[DFT-HSE06] PbSnV2O8 (C2/m, no. 12): calculated bandgap energy = 4.22 eV
[DFT-r2SCAN] ScCo2CP (Cmcm, no. 63): net spin moment = 0.10 μ_B/atom
[DFT-r2SCAN] Nb3VMn2 (P4/mmm, no. 123): R(450 nm) = 58 %, R(550 nm) = 59 %, R(633 nm) = 60 %, R(650 nm) = 60 %
[r²SCAN+rVV10] CsTlBeBr4 (P2_1/m, no. 11): principal EFG component Vzz at the Cs site = 3.20 ×10²¹ V/m², (Vxx − Vyy)/Vzz at the Cs site = 0.51, abs(CQ) for Cs = 0.266 MHz, highest zero-field quadrupole resonance frequency of the Cs nuclei = 0.055 MHz, principal EFG component Vzz at the Tl site = 7.79 ×10²¹ V/m², (Vxx − Vyy)/Vzz at the Tl site = 0.51
[r²SCAN+SOC] Bi2ZrS5 (Cmcm, no. 63): spin-orbit-induced spin splitting in the valence band = 0.00 meV, spin-splitting parameter α of the valence band = 0.00 eV Å, spin-splitting energy ΔE (CB) = 0.00 meV, conduction-band spin-splitting coefficient α = 0.00 eV Å
[DFT-HSE06] Ba2Pd6PtGe (C2/m, no. 12): calculated bandgap energy = 0.00 eV
[r²SCAN+rVV10] AgVTe4 (C2/m, no. 12): mean Ag Bader volume = 21.4 Å3, mean V Bader volume = 12.3 Å3, mean Te Bader volume = 33.0 Å3
[DFT-r2SCAN] Li2Sr3Si2 (Pbcm): E above hull = 16 meV per atom, cohesive energy of the solid = 2.94 eV atom⁻¹, mass per unit volume = 2.94 g/cm³
[DFT-r2SCAN] BaLaRh2N2 (P-4m2, no. 115): volume per atom = 19.3 Å³/atom
[DFT-r2SCAN] Mg2OSe (Pmmn, no. 59): elastic modulus c44 = 65.3 GPa, elastic modulus c55 = 32.8 GPa, elastic modulus c66 = 89.0 GPa
[DFT-r2SCAN] Y6PdS4 (Cmcm, no. 63): number of 4d electrons per yttrium atom in filled states = 2.1, EF-referenced center of mass of the occupied Y 4d partial DOS = -3.06 eV, number of 4d electrons per palladium atom in filled states = 9.2, EF-referenced center of mass of the occupied Pd 4d partial DOS = -3.33 eV, number of 3p electrons per sulfur atom in filled states = 4.6, EF-referenced center of mass of the occupied S 3p partial DOS = -5.41 eV
[r²SCAN+rVV10] C5H9NO3S (P-1, no. 2): volume per atom = 9.3 Å³/atom; vs measured: volume 10.39 Å³/atom (293 K, diffraction)